DFT results

Na<sub>2</sub>CsI<sub>3</sub> (P-3m1) | PET-OMAD-S (machine-learned potential) | cell volume per atom: 39.3 A^3/atom
Pb5SiC2 (R3m) | r²SCAN | calculated bandgap: 0.00 eV
SiBiTe<sub>3</sub> (P-31m) | LDA | cell volume per atom: 31.9 A^3/atom
SnB<sub>2</sub>TiSe<sub>6</sub> (R-3) | SOGGA | lowest q = 0 optical phonon frequency ν<sub>opt</sub> (minus sign if imaginary): 22.93 cm-1
GaYCu<sub>2</sub>Se<sub>4</sub> (I-42m) | MACE-MPA-0+D3(BJ) (machine-learned potential) (remark: without LO-TO splitting) | highest Γ-point phonon frequency: 243 cm-1
ZnCuBa<sub>2</sub> (R3m) | PET-OMat-S (machine-learned potential) | lowest q = 0 optical phonon frequency ν<sub>opt</sub> (minus sign if imaginary): 40.31 cm-1
SnCuY (P4/nmm) | GGA-PBEsol | room-temperature resistivity: 27.4 μΩ-cm
baddeleyite-type titania | PBE0 | calculated E<sub>g</sub> (direct): 4.681 eV; vs measured: TiO2 (anatase, I41/amd): smallest direct gap = 3.5 eV
Zr2Pt2Se7Te (P3m1) | LDA | electronic DOS in a window of about ±0.4 eV centered on the Fermi energy: 0.263 states/eV per atom
RhIr<sub>6</sub>Ti (Fm-3m) | GGA-PBEsol | heat of formation: -0.37 eV per atom
Zn2GeO4 (I-42d), at 9 GPa | MACE-MPA-0 (machine-learned potential) | cell volume per atom: 11.6 A^3/atom; vs measured: Zn2GeO4 (R-3) at ambient pressure: volume = 13.41 Å³/atom (diffraction)
Fe2Ni2Ga (R-3m), on the lattice of Fe2Ni2Al | SevenNet-0 (machine-learned potential) | lowest q = 0 optical phonon frequency ν<sub>opt</sub> (minus sign if imaginary): 134.6 cm-1
InBN<sub>2</sub> (P-4m2), ε_[001] = +3%, uniaxial | GGA-PBEsol | cell volume per atom: 10.0 A^3/atom
CuAsS (P-3m1), -1.6% equibiaxial strain in (10-10) | r2SCAN+SOC | cell volume per atom: 18.9 A^3/atom; vs measured: unstrained CuAsS (Pnma): volume = 19.35 Å³/atom (298 K, diffraction)
GaMoNbSc (P4mm) | HISS | lowest q = 0 optical phonon frequency ν<sub>opt</sub> (minus sign if imaginary): 108.0 cm-1
SnInCu<sub>2</sub>Pd<sub>4</sub> (Cmmm) | SevenNet-0 (machine-learned potential) | Voigt–Reuss–Hill shear modulus: 25.96 GPa | polycrystalline Young's modulus (Hill): 73.26 GPa | max. Γ phonon freq. (computed cell): 193.2 cm-1 | ΔE<sub>mix</sub> vs. I4/mmm Pd<sub>2</sub>CuIn and I4/mmm Pd<sub>2</sub>CuSn: -4.427 meV per atom | ν<sub>H</sub>: 0.411 | aggregate compressional wave velocity V<sub>P</sub>: 4.064 km s⁻¹
Ba2CuNiO4 (C2/m), -2% biaxial strain in the (001) plane | SevenNet-l3i5+D3(BJ) (machine-learned potential) | lowest q = 0 optical phonon frequency ν<sub>opt</sub> (minus sign if imaginary): 62.93 cm-1
Pb<sub>2</sub>Hg<sub>2</sub>AsP<sub>2</sub>Sb (C2), using the Cd<sub>2</sub>Pb<sub>2</sub>AsP<sub>2</sub>Sb cell parameters | HSE03 | electronic DOS in a window of about ±0.2 eV centered on the Fermi energy: 0.048 states/eV per atom
Pb<sub>2</sub>HfBaO<sub>6</sub> (P4mm) | r²SCAN | calculated bandgap: 0.75 eV
K<sub>2</sub>PbO<sub>3</sub> (potassium metaplumbate) (Cmc2<sub>1</sub>) | TPSSh | calculated E<sub>g</sub> (direct): 2.471 eV
AlGa<sub>2</sub>BSb<sub>4</sub> (P3m1), -2% equibiaxial strain in (0001) | r²SCAN | cell volume per atom: 25.4 A^3/atom
BiTaNa<sub>2</sub>O<sub>6</sub> (Fm-3m) | DSH | calculated bandgap: 3.42 eV
Sr<sub>2</sub>H<sub>4</sub>SeS<sub>3</sub> (Cm), ε_[001] = -3%, uniaxial | rVV10 | cell volume per atom: 22.3 A^3/atom
Zn<sub>6</sub>CuV (P4/mmm) | GGA-PBEsol | electronic DOS in a window of about ±0.2 eV centered on the Fermi energy: 0.450 states/eV per atom | Voigt–Reuss–Hill shear modulus: 47.13 GPa | polycrystalline Young's modulus (Hill): 125.4 GPa | C<sub>11</sub>: 198.0 GPa | C<sub>12</sub>: 61.97 GPa | C<sub>13</sub>: 112.0 GPa